Task: estimate the RPBE result for MgSiN2 (P3m1, no. 156) (+1.5% (0001) biaxial strain).
Answer: energy relative to the unstrained cell 5.147 meV/atom and mean in-plane stress, positive in tension 4.857 GPa

Task: estimate the r2SCAN result for KAg3Mn4F12 (Amm2, no. 38).
Answer: largest spin moment on one atom 4.600 μB

Q: What does PBE give for ZrRuN2 (R-3m, no. 166) (-2% (0001) biaxial strain)?
A: The lowest optical phonon at the zone centre (negative if imaginary) is -125.7 cm⁻¹.

Task: estimate the PET-OMat-S (machine-learned potential) result for FeNi3CuAl3 (P4mm, no. 99) (remark: without LO-TO splitting).
Answer: highest zone-center phonon 356 cm⁻¹

Task: estimate the PBE0@PBE result for SnHfO3 (R-3, no. 148) (-4.5% biaxial strain in (0001), no Poisson relaxation).
Answer: calculated smallest direct gap 4.322 eV

Experiment gives unstrained NiSi (P213) a bulk modulus of 161 GPa (powder, diamond anvil cell XRD at room temperature).
Task: estimate the MACE-MPA-0 (machine-learned potential) result for NiSi (P213) (on the lattice of RuSi).
Answer: bulk modulus 62 GPa

Q: What does PBE give for ZrCo2 (Fd-3m, no. 227)?
A: The density of states within about 0.2 eV of the Fermi level is 1.240 states/eV per atom.

Task: estimate the PBEsol result for CaCu5 (P6/mmm).
Answer: density of states within about 0.2 eV of the Fermi level 0.433 states/eV per atom

Task: estimate the rVV10 result for ScVSiGe (Pmc21) (-2.4% biaxial strain in the (100) plane, other dimensions held).
Answer: density of states within about 0.2 eV of the Fermi level 0.348 states/eV per atom

Q: What does MACE-MPA-0 (machine-learned potential) give for Fe2Pt2Pd3 (I4/mmm)?
A: The volume is 14.6 Å³ per atom.

Task: estimate the PBE result for RuNi (P-3m1, no. 164).
Answer: density of states within about 0.2 eV of the Fermi level 1.507 states/eV per atom, mean Fermi velocity 2.668 10⁵ m/s, Drude plasma energy (mean over directions) 5.842 eV, Drude plasma energy (in the basal plane) 5.811 eV, Drude plasma energy (along c) 5.903 eV and resistivity times mean free path, ρλ (mean over directions) 5.528 10⁻¹⁶ Ω m²

Task: estimate the SevenNet-0 (machine-learned potential) result for GeHf3O8 (C2, no. 5).
Answer: volume 27.9 Å³ per atom